{"compound": "nickelous chloride", "space_group": "Fm3̄m, cubic", "system": "3 GPa", "method": "DFT-LDA", "remark": "doubtful", "density of states within about 0.2 eV of the Fermi level [states/eV per atom]": 0.725, "spin polarisation near the Fermi level [%]": -92.93}
{"compound": "Pd₃CoSe₂Te₂", "space_group": "P3m1, trigonal", "system": "ε_biax = +2.4% in the (0001) plane, all other strains zero", "method": "r²SCAN+rVV10", "density of states within about 0.2 eV of the Fermi level [states/eV per atom]": 0.705}
{"compound": "CsCl-type TiCu", "method": "AM05", "density of states within about 0.2 eV of the Fermi level [states/eV per atom]": 1.750, "mean Fermi velocity [10⁵ m/s]": 2.079, "spin polarisation near the Fermi level [%]": 1.70, "largest spin moment on one atom [μB]": 0.189}
{"compound": "gold dioxide", "space_group": "I4₁/amd, tetragonal", "method": "GGA-PBEsol", "density of states within about 0.2 eV of the Fermi level [states/eV per atom]": 0.382, "energy relative to the Fd-3m structure [meV/atom]": -26.20}
{"compound": "PtLiSi", "space_group": "F4̄3m, cubic", "method": "r²SCAN", "density of states within about 0.2 eV of the Fermi level [states/eV per atom]": 0.421, "mean Fermi velocity [10⁵ m/s]": 8.769}
{"compound": "WHfSe₄", "space_group": "P3m1, trigonal", "method": "rev-vdW-DF2", "density of states within about 0.2 eV of the Fermi level [states/eV per atom]": 0.317}
{"compound": "Re₃Ir", "space_group": "I4/mmm, tetragonal", "method": "GGA-PBE", "density of states within about 0.2 eV of the Fermi level [states/eV per atom]": 0.751, "mean Fermi velocity [10⁵ m/s]": 5.658}
{"compound": "AgCuPtSn", "space_group": "F4̄3m, cubic", "method": "GGA-PBEsol", "density of states within about 0.2 eV of the Fermi level [states/eV per atom]": 0.359, "mean Fermi velocity [10⁵ m/s]": 9.285}
{"compound": "AlBP₂", "space_group": "P3̄m1, trigonal", "system": "2 GPa", "method": "GGA-PBE", "density of states within about 0.2 eV of the Fermi level [states/eV per atom]": 0.292}
{"compound": "LaPdSn", "space_group": "F4̄3m, cubic", "method": "r²SCAN+rVV10", "density of states within about 0.2 eV of the Fermi level [states/eV per atom]": 1.703, "mean Fermi velocity [10⁵ m/s]": 1.936}
{"compound": "LiAgPtSn", "space_group": "F4̄3m, cubic", "method": "PBEsol+SOC", "density of states within about 0.2 eV of the Fermi level [states/eV per atom]": 0.316, "mean Fermi velocity [10⁵ m/s]": 10.02}
{"compound": "NiIn2SnO6", "space_group": "P-6m2", "system": "+1.2% biaxial strain in the (0001) plane", "method": "GGA-PBEsol", "density of states within about 0.2 eV of the Fermi level [states/eV per atom]": 0.143, "energy relative to the unstrained cell [meV/atom]": 2.738, "mean in-plane stress, positive in tension [GPa]": 3.066}
{"compound": "Co₃Pd", "space_group": "P6̄m2, hexagonal", "method": "GGA-PBEsol", "density of states within about 0.2 eV of the Fermi level [states/eV per atom]": 0.983, "mean Fermi velocity [10⁵ m/s]": 3.016, "spin polarisation near the Fermi level [%]": -66.91, "largest spin moment on one atom [μB]": 1.776}
{"compound": "Au₂Ag", "space_group": "P6₃/mmc, hexagonal", "system": "at the lattice parameters of Au₂Cu", "method": "DFT-LDA", "density of states within about 0.2 eV of the Fermi level [states/eV per atom]": 0.256}
{"compound": "VWMoS₆", "system": "2D slab", "method": "optB86b-vdW", "density of states within about 0.2 eV of the Fermi level [states/eV per atom]": 0.459}
{"compound": "NiAgAl₂", "space_group": "R3m, rhombohedral", "method": "PW91", "density of states within about 0.2 eV of the Fermi level [states/eV per atom]": 0.493, "mean Fermi velocity [10⁵ m/s]": 5.267}
{"compound": "double perovskite Ba₂CoMoO₆", "system": "5 GPa", "method": "GGA-PBEsol", "density of states within about 0.2 eV of the Fermi level [states/eV per atom]": 0.419, "spin polarisation near the Fermi level [%]": -96.54, "largest spin moment on one atom [μB]": 2.587, "experimental value": "Ba2CoMoO6 (Fm-3m) at ambient pressure: ordered moment = 2 μB (for Co, 4 K, neutron diffraction)"}
{"compound": "Cu₂Co₃Ni₃", "space_group": "P4mm, tetragonal", "method": "SCAN", "density of states within about 0.2 eV of the Fermi level [states/eV per atom]": 0.668, "spin polarisation near the Fermi level [%]": -52.42, "largest spin moment on one atom [μB]": 1.959}
{"compound": "LiZrNbAg", "space_group": "Pmm2, orthorhombic", "system": "ε_biax = +2% in the (100) plane, all other strains zero", "method": "optB88-vdW", "density of states within about 0.2 eV of the Fermi level [states/eV per atom]": 1.005}
{"compound": "W2CuAl5", "space_group": "P4/mmm", "system": "+0.8% biaxial strain in the (110) plane", "method": "SCAN", "remark": "doubtful", "density of states within about 0.2 eV of the Fermi level [states/eV per atom]": 0.099}
{"compound": "beta-TiPt", "method": "GGA-PBEsol", "density of states within about 0.2 eV of the Fermi level [states/eV per atom]": 1.385, "mean Fermi velocity [10⁵ m/s]": 4.000}
{"compound": "RuPd₂NiSi₄", "space_group": "Pm, monoclinic", "method": "GGA-PBE", "density of states within about 0.2 eV of the Fermi level [states/eV per atom]": 0.290}
{"compound": "VReS₂Te₂", "space_group": "P6̄m2, hexagonal", "system": "(0001) biaxial strain, ε = +0.75%", "method": "PBE+D3(BJ)", "density of states within about 0.2 eV of the Fermi level [states/eV per atom]": 0.568, "energy relative to the unstrained cell [meV/atom]": 1.175, "mean in-plane stress, positive in tension [GPa]": 1.446}
{"compound": "Ta₅Al₂C₃", "space_group": "R3̄m, rhombohedral", "system": "(0001) biaxial strain, ε = -2%", "method": "BLYP", "density of states within about 0.2 eV of the Fermi level [states/eV per atom]": 0.161}